Calculations on Ti10Sc6C15 in Im-3m, #229 with r2SCAN yield a bulk modulus of 206 GPa. With r2SCAN+rVV10, we obtain for AlN in P4/nmm, #129 a mean atomic volume of 11.7 Å³/atom. When AlN (P63mc) is measured, the volume is 10.43 Å³/atom (diffraction). With HSE06, we obtain for (CO2)(SO2F2) in P-421m a computed minimum direct band gap of 7.57 eV. With r2SCANh, we obtain for AuTi2TaP6O24 in R3, #146 a computed bandgap of 2.62 eV. With r2SCAN, we obtain for the (001) surface of Ni4YSi in Cmmm, #65 (remark: on the YNi2 side of (001), with the saddle 0.18 eV below the gas) a NH3 dissociation barrier starting from the gas-phase molecule at the r2SCAN level of 0.00 eV. With r2SCAN+rVV10, we obtain for Bi4Ti3CsSe in P6/mmm, #191 an area-weighted mean surface energy from the Wulff construction of 0.48 J/m^2, a dominant facet family's share of the equilibrium crystal shape (ECS) area of 44 %, a particle flatness (Wulff model) of 1.78, an elongation of the Wulff shape of 1, an equilibrium crystal shape (ECS) sphericity Ψ of 0.89 and a formation energy ΔE_f for a 5 nm crystallite of -0.402 eV atom⁻¹. Calculations on Mn5Fe3As4 in P-42m with r2SCAN yield a shear modulus μ of 52 GPa and a Young's modulus of 132 GPa. Calculations on Y2CICl in P321 with r2SCAN+rVV10 yield a mean atomic volume of 24.9 Å³/atom. Calculations on TlTi6B11 in Pmmn, #59 with r2SCAN yield a mean atomic volume of 9.9 Å³/atom. Calculations on MgBi2O4 in C2/m, #12 with HSE06 yield a computed bandgap of 3.23 eV. Calculations on IrY14Li2O14I18Cl in P-1, #2 with r2SCAN yield a magnetization M of 0.00 μB per atom. Calculations on Sc2C in P-3m1 with r2SCAN yield a shear modulus μ of 35 GPa and a Young's modulus of 91 GPa. With r2SCAN+rVV10, we obtain for ZnNaAs in P4/nmm, #129 (elements: As and Zn) a formation energy E_f of the most favorable As–Zn swap defect of 3.60 eV. Calculations on the (110) surface of SnZnRu2 in P4/mmm, #123 with RPBE yield a H adsorption energy (RPBE) of -0.48 eV, an OH adsorption energy (RPBE) of 0.15 eV and a RPBE adsorption energy of H relative to that of OH of -0.63 eV. Calculations on ordered In0.25Al0.75Sb in Pmm2, #25 with r2SCAN+rVV10 yield a theoretical density of 4.65 g cm⁻³, an energy relative to competing phases of 8 meV atom⁻¹ and a cohesive energy E_c of 3.35 eV atom⁻¹. Calculations on Bi3Sr3Ba4KTe3 in R3, #146 with r2SCAN+rVV10 yield a formation energy per atom of -1.49 eV atom⁻¹. With G0W0 from r2SCAN (with r2SCAN's spin-orbit coupling added), we obtain for SnAl2Te in I-42d, #122 a smallest direct bandgap in single-shot GW (G₀W₀) with spin–orbit effects of 1.71 eV and a lowest direct bandgap relative to the fundamental bandgap (one-shot GW with spin-orbit interaction) of 0.05 eV. With BEEF-vdW, we obtain for GdInTeO6 in P321 (remark: the magnetic order is undecided) a magnetization M of 0.26 μB per atom. With HSE06, we obtain for wurtzite BN a computed minimum direct band gap of 10.01 eV, a theoretical density of 3.53 g cm⁻³ and an energy relative to competing phases of 59 meV atom⁻¹. When BN (P63mc) is measured, the density is 3.48 g/cm³ (wurtzite, 300 K). When BN (hexagonal (layered), P63/mmc) is measured, the smallest direct gap is 6.42 eV (film, 300 K, photocurrent excitation spectroscopy). Calculations on chalcopyrite CaGeN2 with an estimate of Ce³⁺'s light (PBEsol ΔSCF and a learned potential's force constants) yield a Ce(III) luminescence Stokes shift (est.) of 0.18 eV and an estimated spectral width of each of the two luminescence bands of trivalent cerium at 300 K of 171 meV. With r2SCAN+rVV10, we obtain for the (11-23) surface of Ca3LaSb3 in R-3 a surface formation energy of 0.64 J/m^2. With r2SCAN+rVV10, we obtain for AuSrKTe in P4/mmm, #123 a bulk modulus of 26 GPa. Calculations on the (10-11) surface of ReW3Zr2 in P6_3/mmc, #194 with r2SCAN yield an electron work function of 3.54 eV. With r2SCAN, we obtain for W8Ti in I4/mmm, #139 a theoretical density of 17.67 g cm⁻³, an energy relative to competing phases of 0 meV atom⁻¹, a cohesive energy E_c of 7.66 eV atom⁻¹ and an electronic density of states at the Fermi level N(E_F) of 0.31 per eV per atom.